Crystal  Space group  System  Method  Theoretical bandgap [eV]  observed
monoclinic Cd10SeSTe8  Cm  -  HSE06@PBE  0.9  -
monoclinic ordered Zr0.4Ti0.6N  C2/m  (001) face, slab thickness = 9.8 Å  PBE  0.0  -
hexagonal boron nitride  P-6m2  two-dimensional crystal, layer number N = 1  HSE06@PBE  5.7  BN (P-6m2): optical gap = 5.83 eV (film, 1 layer, UV-vis absorption)
monoclinic SnPtS4  P2/m  -  r2SCAN+rVV10  0.8  -